PBE+D3(BJ) run on Sn2Ge2SSe7 [Cm, monoclinic], uniaxial strain ε = +2% along [001] finished: longest distance from Sn to its first shell of neighbours = 2.727 Å, mean transverse strain = -0.676 %
BLYP run on Al5YN6 [P4/mmm] (remark: doubtful: it includes the strain energy of another functional's geometry) finished: energy of formation = -1.3 eV/atom
r2SCAN meta-GGA run on SnRuBa2O6 [P4/mmm, tetragonal], (001) biaxial strain, ε = +1% (remark: doubtful) finished: spin polarisation near the Fermi level = -87.23 %, largest spin moment on one atom = 1.143 μB
GW (G0W0 from PBE) run on Zn2SSe [P-4m2] finished: calculated smallest direct gap = 2.533 eV
LAK run on Ti2ZrN3 [C2/m, monoclinic], ordered, space group Immm finished: density of states within about 0.4 eV of the Fermi level = 0.417 states/eV per atom
PET-OMat-S (machine-learned potential) run on Al2InN3 [Cmc21, orthorhombic], (001) biaxial strain, ε = -1% finished: volume = 12 Å³/atom
DFT (PBEsol) run on MoV3O6 [R3, rhombohedral] (remark: doubtful) finished: density of states within about 0.2 eV of the Fermi level = 0.304 states/eV per atom, spin polarisation near the Fermi level = 37.98 %
DFT (PBE) run on Al2TeSe, 2D sheet, using the Ga2TeSe cell parameters (remark: doubtful) finished: electron affinity = 3.6 eV
MACE-MPA-0 (machine-learned potential) run on PbSi7C8 [P3m1, trigonal], uniaxial strain ε = -2% along [0001] finished: energy relative to the unstrained cell = 5.963 meV/atom, uniaxial stress, positive in tension = -8.401 GPa
DFT (PBE) run on Hg6Si2O7, 2D sheet, uniaxially strained by +2.4% along a shortest lattice vector finished: energy relative to the unstrained cell = 0.514 meV/atom, uniaxial stress, positive in tension = 0.300 N/m
SevenNet-0 (machine-learned potential) run on PbBaS2 [R-3m, rhombohedral] finished: shear modulus (Hill average) = 21.49 GPa, Young's modulus (Hill average) = 55.96 GPa, elastic constant C11 = 75.07 GPa, elastic constant C12 = 32.90 GPa, elastic constant C13 = 36.14 GPa, elastic constant C33 = 64.52 GPa
DFT (PBE) run on SnC [P63mc, hexagonal], uniaxial strain ε = +3% along [1-100] finished: mean electron mass = 0.06 m_e
PET-MAD-S 1.6 (machine-learned potential) run on W2MoN3 [P-62c, hexagonal], (11-20) biaxial strain, ε = +1% finished: energy relative to the unstrained cell = 3.530 meV/atom, mean in-plane stress, positive in tension = 5.735 GPa
PBE+SOC run on HfSiSe [P4/nmm, tetragonal], (001) biaxial strain, ε = +2% finished: calculated band gap = 0.0 eV
DFT (PBE) run on RuTiHf2N4 [Pmmm, orthorhombic], external pressure of 4 GPa finished: density of states within about 0.2 eV of the Fermi level = 0.473 states/eV per atom
r2SCAN meta-GGA run on FeGa13 [C2/m] (remark: doubtful: it includes the strain energy of another functional's geometry) finished: energy of formation = 0.1 eV/atom
MACE-MPA-0 (machine-learned potential) run on CaMn2PAs [P3m1] finished: shear modulus (Hill average) = 36.66 GPa, Young's modulus (Hill average) = 91.83 GPa, elastic constant C11 = 96.03 GPa, elastic constant C12 = 40.58 GPa, elastic constant C13 = 36.88 GPa, elastic constant C33 = 142.4 GPa
r2SCAN meta-GGA run on Ga2AlAs3 [Imm2], -1.5% biaxial strain in the (001) plane finished: volume = 22 Å³/atom
HSE06@PBE run on AlSbO4 [I-4], at 1.5 GPa finished: calculated smallest direct gap = 5.002 eV
DFT (PBEsol) run on NiCo3Si8 [Pm-3m, cubic], uniaxial strain ε = +1% along [110] finished: density of states within about 0.4 eV of the Fermi level = 0.294 states/eV per atom, energy relative to the unstrained cell = 0.754 meV/atom, uniaxial stress, positive in tension = 2.018 GPa
rVV10+SOC run on Ni2HfSi2 [I4/mmm, tetragonal] finished: density of states within about 0.2 eV of the Fermi level = 0.527 states/eV per atom
revPBE run on GeSi3 [P3m1, trigonal], external pressure of 2 GPa finished: mean electron mass = 0.29 m_e
MACE-MPA-0 (machine-learned potential) run on MgHgIn4S8 [F-43m], +1.5% biaxial strain in the (110) plane finished: energy relative to the unstrained cell = 3.356 meV/atom, mean in-plane stress, positive in tension = 1.521 GPa
r2SCANh run on SnSiO4 [Cmmm, orthorhombic] finished: calculated smallest direct gap = 3.415 eV
GFN1-xTB (tight binding) run on WMo3S5Se3 [P3m1, trigonal], +1.6% (0001) biaxial strain, out-of-plane dimension fixed (remark: doubtful: it relaxed to a cell whose proportions differ from the given one's by over 8%) finished: energy relative to the unstrained cell = 5.263 meV/atom, mean in-plane stress, positive in tension = 2.829 GPa
HSE06 hybrid DFT run on pyrargyrite (Ag3SbS3) [R3c], at 0.5 GPa finished: calculated smallest direct gap = 2.284 eV
DFT (PBE) run on enargite (Cu3AsS4), (001) biaxial strain, ε = +0.5% finished: energy relative to the unstrained cell = 0.352 meV/atom, mean in-plane stress, positive in tension = 0.724 GPa
r2SCAN meta-GGA run on In2GaAlO6 [Cm] finished: energy of formation = -2.2 eV/atom
DFT (PBE) run on rock-salt RbCl [Fm-3m] finished: Poisson's ratio (Hill average) = 0.272, longitudinal speed of sound in a polycrystal = 3.036 km/s, transverse speed of sound in a polycrystal = 1.698 km/s, elastic Debye temperature = 168.1 K; vs experiment: Poisson's ratio = 0.295 (rock salt, 298 K, Hill average of single-crystal elastic constants, ultrasonic pulse), longitudinal speed of sound = 3.08 km/s (298 K), transverse speed of sound = 1.62 km/s (B1, polycrystal), Debye temperature = 168.9 K (from elastic constants, ultrasonic elastic constants at low temperature)
PET-MAD-S 1.6 (machine-learned potential) run on Sn2K2Se5 [C2/c, monoclinic], external pressure of 4.5 GPa finished: volume = 26 Å³/atom
CHGNet 0.3.0 (machine-learned potential) run on Sc2O3 [Pna21, orthorhombic] finished: volume = 13 Å³/atom; vs experiment: Sc2O3 (Ia-3): volume = 11.89 Å³/atom (296 K, diffraction)
GLLB-SC run on ZnHgMgTe3 [C2221, orthorhombic] finished: calculated band gap = 1.7 eV